First-principles data

Formula & Space group & System & observed & Method & Volume [Å³ per atom] \\
\hline
SnGe & C2/m & at 2 GPa & - & DFT (r2SCAN) & 28 \\
NaAgC2 & P4/mmm & - & - & PET-MAD-S 1.6 (machine-learned potential) & 18 \\
IrBaAgH$_6$ & F$\bar{4}$3m, No. 216 & - & - & DFT (r2SCAN) & 12 \\
V8Rh & I4/mmm & -1.2% uniaxial strain along [001] & - & DFT-PBEsol & 13 \\
AlAgPd$_2$ & P4/mmm, No. 123 & - & - & PET-OMAD-S (machine-learned potential) & 15 \\
CuSnBi & F-43m & - & - & rSCAN & 24 \\
A-type gadolinium oxide & - & - & Gd2O3 (Ia-3): volume 15.70 Å³/atom (diffraction) & HISS & 14 \\
Ba$_2$SiGeO$_6$ & P2$_1$, No. 4 & - & - & DFT-PBEsol & 16 \\